CaTa4O11 (P6322): theory against experiment

Band gap: calculated: GLLB-SC, on the r2SCAN structure 6.08 eV; PBEsol 3.62 eV; r2SCAN 4.09 eV; r2SCANh 4.95 eV; PBE 3.59 eV; BEEF-vdW 3.63 eV; revTPSS 3.70 eV; r2SCAN, corrected for spin-orbit coupling 3.88 eV; PBE0 5.90 eV; B3LYP 5.37 eV; LDA 3.62 eV; vdW-DF-cx 3.63 eV; HSE06 5.15 eV; r2SCAN+D4 4.10 eV | measured: 4.4 eV (powder); 4.5 eV (optical transmission)
Volume: calculated: r2SCAN 12.87 Å³/atom; rev-vdW-DF2 12.99 Å³/atom; B3LYP 13.13 Å³/atom; vdW-DF3-opt2 12.95 Å³/atom; optB86b-vdW 12.96 Å³/atom; HSE06+D3 12.59 Å³/atom; PBEsol 12.81 Å³/atom; PBE 13.17 Å³/atom; LDA 12.51 Å³/atom; revPBE 13.37 Å³/atom; revTPSS 12.98 Å³/atom; HSE06 12.82 Å³/atom; PBE0 12.82 Å³/atom; r2SCAN+rVV10 12.78 Å³/atom | measured: 12.84 Å³/atom (diffraction)
Lattice constant c: calculated: PBE 12.37 Å; PBE0 12.27 Å; revPBE+D3 12.32 Å; rVV10 12.41 Å; revPBE 12.4 Å; vdW-DF2 12.5 Å; BLYP 12.43 Å; revTPSS 12.35 Å; PBEsol 12.29 Å; B3LYP 12.33 Å; r2SCAN0 12.23 Å; r2SCAN 12.29 Å; LDA 12.23 Å; HSE06 12.27 Å | measured: 12.22 Å (calciotantite); 12.265 Å (powder, Guinier X-ray diffraction); 12.271 Å (X-ray diffraction)
Density: calculated: r2SCAN 7.58 g/cm³; HSE06 7.61 g/cm³; r2SCAN+U 7.58 g/cm³; r2SCAN+rVV10 7.63 g/cm³; r2SCANh 7.63 g/cm³ | measured: 7.6 g/cm³ (X-ray density); 7.54 g/cm³ (calciotantite); 7.58 g/cm³ (directly measured density)
Static dielectric constant: calculated: LDA 33; r2SCAN 37.6; HSEsol 32.4; PBE0 36.5; r2SCANh 35.9; r2SCAN+rVV10 35.8; r2SCAN0 33; PBEsol 37.6; r2SCAN+D4 36.8; HSE06 36.6; PBE 45.4; PBE+D3 41.7; HSE06+D3 33.4; RPBE 57 | measured: 52.3 (along c, LCR meter); 30 (in the basal plane, LCR meter)
Lattice constant a: calculated: r2SCAN 6.22 Å; r2SCANh 6.207 Å; optB86b-vdW 6.23 Å; SCAN 6.206 Å; vdW-DF-cx 6.212 Å; PBEsol 6.203 Å; PBE0 6.213 Å; HSE06 6.213 Å; RPBE 6.325 Å; MS2 6.208 Å; revTPSS 6.232 Å; PBE 6.274 Å; rev-vdW-DF2 6.237 Å; AM05 6.208 Å | measured: 6.217 Å (X-ray diffraction); 6.23 Å (calciotantite); 6.213 Å (powder, Guinier X-ray diffraction)